Computed values

LDA predicts that BaRuO4 (space group I4_1/amd, No. 141) has a net magnetization of 0.00 μB/atom. PBEsol predicts that Ag2MnWO6 (space group R3, No. 146) has a net magnetization of 0.30 μB/atom. In the lab, PtNi (disordered, Fm-3m) shows a saturation moment per atom of 0.25 μB (disordered, vibrating sample magnetometer). PBEsol predicts that PtNi (space group R-3m, No. 166) (ferromagnetic (0001) sheets with alternating magnetization) has a net magnetization of 0.00 μB/atom. r²SCAN gives FeRh4ZnCd2 (space group P4/mmm, No. 123) (remark: not the ground state) a net magnetization of 0.61 μB/atom. LDA predicts that Cs2MnF6 (space group P-3m1, No. 164) (under biaxial strain of +1% in the (0001) plane) has a net magnetization of 0.33 μB/atom. vdW-DF2 gives CoPd5Ni6 (space group Pmm2) a net magnetization of 0.58 μB/atom. LDA gives MnFe5Al4 (space group P4/mmm, No. 123) a net magnetization of 0.36 μB/atom. r²SCAN gives RbCeS2 (space group R-3m) (+4.5% shear strain between [11-20] and [0001]) a net magnetization of 0.25 μB/atom. PBEsol predicts that Ni6ZnIn (space group P-6m2, No. 187) (ferromagnetic (0001) sheets with alternating magnetization) has a net magnetization of 0.00 μB/atom. r²SCAN predicts that Mn2CoPtNi2 (space group P4mm) has a net magnetization of 1.89 μB/atom. HISS predicts that VPt2Se5Te (space group P3m1) has a net magnetization of 0.20 μB/atom. mBJ gives α-oxygen (O) (at 1.5 GPa) a net magnetization of 1.00 μB/atom. LDA gives NiPt5Zn4 (space group P4/mmm, No. 123) a net magnetization of 0.08 μB/atom. HSE06 gives MnTaSe3 (space group P2_1/m, No. 11) a net magnetization of 0.00 μB/atom. HSE06 predicts that Cu2MnZrS4 (space group Fmm2, No. 42) has a net magnetization of 0.00 μB/atom. SOGGA predicts that VRhTe (space group F-43m, No. 216) has a net magnetization of 0.67 μB/atom. HSE06 gives Ir3Co4 (space group R3m, No. 160) (ε_[1-100] = +2%, uniaxial) a net magnetization of 1.22 μB/atom. r2SCAN+rVV10 gives TaMnSe5 (space group P2_1/m, No. 11) (ε_[010] = +1.5%, uniaxial) (remark: not the ground state) a net magnetization of 0.55 μB/atom. rev-vdW-DF2 gives CrBi3Se6S2 (space group C2/m, No. 12) (remark: doubtful: it relaxed to a cell whose proportions differ from the given one's by over 8%) a net magnetization of 0.11 μB/atom. In the lab, Co (P63/mmc) shows a saturation moment per atom of 1.715 μB (single crystal, Magnetic balance from -183 degC up). LDA gives Co (space group Pm-3n, No. 223) a net magnetization of 1.63 μB/atom. r²SCAN gives CoCr2SnO6 (space group R3) (on the lattice of MnCr2SnO6) a net magnetization of 0.30 μB/atom. PBEsol gives Sr3NiN2O (space group P4/mmm, No. 123) a net magnetization of 0.00 μB/atom. PBEsol+U predicts that Eu (space group P6_3/mmc, No. 194) has a net magnetization of 7.52 μB/atom. PBEsol gives FeRh2In (space group P4/mmm, No. 123) (↑↑↓) a net magnetization of 0.36 μB/atom.